DFT results

DFT-PBE gives 2H-molybdenum diselenide a volume of 24.1 A^3/atom.

In the lab, CuMnO2 (C2/m) shows a volume of 11.38 Å³/atom (diffraction). RPBE gives CuMnO2 (C2/m) a volume of 12.4 A^3/atom.